When BaCa2Sb2 (P-3m1) is calculated with HSE06 (remark: without LO-TO splitting), the highest Γ-point phonon frequency is 184 cm⁻¹.
When Zn5Cd2O7 (#160) is calculated with r2SCAN+rVV10, the formation energy per atom is -1.5 eV atom⁻¹.
We ran HSE06 on RbBr2 (I4/mmm) and found that its density is 3.076 g/cm^3, its mean NN distance is 2.949 Å, its lattice parameter a is 4.824 Å, its c lattice constant is 22.76 Å and its average distance from the Br site to its first coordination shell is 2.697 Å.
We ran MS-B86bl on ScRbO2 (#194) (pressure: 3 GPa) and found that its mean atomic volume is 15 Å³ per atom. Experiment gives ScRbO2 (P63/mmc) at ambient pressure a volume of 14.63 Å³/atom (diffraction).
We ran BEEF-vdW on Ni2Sr2Si5Ge (#38) (pressure: 6 GPa) and found that its mean atomic volume is 17 Å³ per atom.
We ran OFR2 on AlZrSr2O6 (#225) and found that its D(E) averaged from about 0.2 eV below to about 0.2 eV above E_F is 0.460 states/eV per atom.
We ran PET-OMAD-S+D3(BJ) (machine-learned potential) on ZrTiSnS6 (P3m1) (-2% uniaxial strain along [11-20]) and found that its mean atomic volume is 19 Å³ per atom.
When B2AsP (#8) is calculated with r2SCAN, the low-frequency dielectric constant is 9.
When GeSi2 (#164) (+0.5% biaxial strain parallel to (0001)) is calculated with GFN1-xTB (tight binding), the computed E_g is 0.5 eV.
We ran rev-vdW-DF2 on Mo2CaBaN2 (#115) and found that its computed E_g is 0.0 eV.
When NaBTiO4 (#82) is calculated with PET-OMat-S (machine-learned potential), the softest optical mode frequency at q = 0 (negative if unstable) is 124.4 cm⁻¹, the directionally averaged lattice thermal conductivity κ_L at 300 K is 3.165 W/m-K, the phonon thermal conductivity perpendicular to the c-axis at 300 K is 3.535 W/m-K, the c-axis κ_lat at 300 K is 2.423 W/m-K and the mean phonon thermal conductivity κ_ph at 300 K, excluding phonon-isotope scattering is 3.167 W/m-K.
We ran PBEsol on VTi3Zr2C6 (#123) and found that its softest optical mode frequency at q = 0 (negative if unstable) is 119.9 cm⁻¹.
When MgHgC4N4S4 (#82) is calculated with PBEsol, the formation energy per atom is 0.0 eV atom⁻¹.
When AlGa4In2P7 (#44) (uniaxially strained by +2% along [100]) is calculated with PBEsol (remark: doubtful), the low-frequency dielectric constant is 13.
When Rb2ZnF6 (Fm-3m) (on the lattice of Rb2HgF6) is calculated with r2SCAN+SOC (remark: doubtful: a missing or small moment may come from starting with too little spin, or none), the D(E) averaged from about 0.2 eV below to about 0.2 eV above E_F is 1.107 states/eV per atom.
We ran DD-r2SCANH on Sr4AsBiO (I4mm) and found that its computed lowest direct bandgap is 2.150 eV.
When ZnTi2N (#63) is calculated with r2SCAN, the formation energy per atom is -1.2 eV atom⁻¹.
We ran TASK on Au4K2Rb2Se3S (#44) and found that its average electron effective mass is 0.46 mₑ.
We ran PBEsol on AlAcLi2Te3S (#8) and found that its low-frequency dielectric constant is 16.
We ran TPSS on PbSr3S4 (#123) and found that its computed lowest direct bandgap is 1.523 eV.
We ran PBEsol on KRbGa2F6 (P1) and found that its low-frequency dielectric constant is 7.
We ran r2SCAN on Rh3Ca2P (#166) and found that its density is 6.958 g/cm^3, its mean NN distance is 2.610 Å, its lattice parameter a is 5.488 Å, its c lattice constant is 11.53 Å and its average P-site bond length (6 nearest neighbors) is 2.490 Å.
We ran HSE06 on Pd2SrP4 (#139) and found that its C33 is 163.6 GPa, its C44 is 31.45 GPa, its ν (Hill average) is 0.317, its speed of sound (longitudinal, polycrystalline) is 5.434 km/s, its polycrystalline transverse sound velocity is 2.813 km/s and its Debye characteristic temperature from elastic data is 349.5 K.
We ran GAM on SiGe4C (#156) and found that its D(E) averaged from about 0.2 eV below to about 0.2 eV above E_F is 0.083 states/eV per atom.
We ran GFN1-xTB (tight binding) on Ni2PtSi4 (#166) (remark: without LO-TO splitting) and found that its highest Γ-point phonon frequency is 288 cm⁻¹.
When CdMg2Se3 (#36) is calculated with r2SCAN, the mean atomic volume is 27 Å³ per atom.
We ran GFN1-xTB (tight binding) on Al3P2As (#119) (remark: without LO-TO splitting) and found that its highest Γ-point phonon frequency is 406 cm⁻¹.
When CdZr5 (#65) is calculated with PET-OMat-S (machine-learned potential), the mean atomic volume is 23 Å³ per atom.
When AlScSi2O7 (#5) is calculated with HSE06, the computed E_g is 6.6 eV.
When GaRbH4 (#216) ((111) biaxial strain, ε_∥ = +1%, ε_⊥ = 0) is calculated with PBEsol (remark: without LO-TO splitting), the highest Γ-point phonon frequency is 1790 cm⁻¹.
We ran PBEsol on ordered AgBr0.5Cl0.5 (#65) and found that its computed lowest direct bandgap is 0.984 eV.
We ran r2SCAN on Al3B2As5 (I-4m2) and found that its softest optical mode frequency at q = 0 (negative if unstable) is 75.90 cm⁻¹, its directionally averaged lattice thermal conductivity κ_L at 300 K is 41.27 W/m-K, its phonon thermal conductivity perpendicular to the c-axis at 300 K is 48.27 W/m-K and its mean phonon thermal conductivity κ_ph at 300 K, excluding phonon-isotope scattering is 42.09 W/m-K.